At the GGA-PBEsol level, MnMgSe₂ (P4̄m2, No. 115) (-1% biaxial strain in the (001) plane) shows a volume of 25.1 Å³ per atom.

According to r²SCAN+D3(BJ), KrF3 (P21/c) (at 1.5 GPa) has a volume of 15.0 Å³ per atom.

According to PET-OMat-S+D3(BJ) (machine-learned potential), Br (C2/m, No. 12) (at 2 GPa) has a volume of 28.9 Å³ per atom. Experimentally, Br (Cmce) at ambient pressure has a volume of 32.99 Å³/atom (170 K, diffraction).

According to r²SCAN+D3(BJ), vacancy-ordered double perovskite PdRb₂Br₆ (Fm3̄m, No. 225) has a volume of 30.7 Å³ per atom. Measurements on it find a volume of 27.94 Å³/atom (diffraction).

At the GGA-PBEsol level, Cu2CdO4 (I41/a) shows a volume of 10.7 Å³ per atom.

At the r²SCAN+D3(BJ) level, CuC₂N₃ (Cmcm, No. 63) shows a volume of 12.8 Å³ per atom.

According to BLYP, CsKZn2As2 (P-3m1) has a volume of 30.6 Å³ per atom.

At the MACE-MPA-0 (machine-learned potential) level, rock-salt BaS (Fm3̄m, No. 225) (+2.4% biaxial strain in the (111) plane) shows a volume of 34.7 Å³ per atom. When unstrained BaS (Fm-3m) is measured, the volume is 32.58 Å³/atom (diffraction).

At the GGA-PBEsol level, SnGe3SSe3 (I4mm) shows a volume of 22.3 Å³ per atom.

According to EAM (force field), NiPd3Au3Al (C2) (remark: doubtful: it relaxed to a cell whose proportions differ from the given one's by over 8%) has a volume of 15.4 Å³ per atom.

According to MS0, ordered Rb₀.₅K₀.₅NbO₃ (Amm2, No. 38) has a volume of 13.7 Å³ per atom.

At the TM level, Al₅Ru₂Co₂Rh (P4/mmm, No. 123) shows a volume of 12.5 Å³ per atom.

At the r²SCAN level, La5P4Sb (R-3m) shows a volume of 29.2 Å³ per atom.

At the optB88-vdW level, AuGaSeTe (P-6m2) shows a volume of 28.8 Å³ per atom.

At the MS-B86bl level, Mn3Si (Pm-3n) (remark: doubtful) shows a volume of 10.7 Å³ per atom. Experimentally, Mn3Si (Fm-3m) has a volume of 11.71 Å³/atom (diffraction).

According to GAM, SnInTi₄C₂ (P6̄m2, No. 187) has a volume of 14.9 Å³ per atom.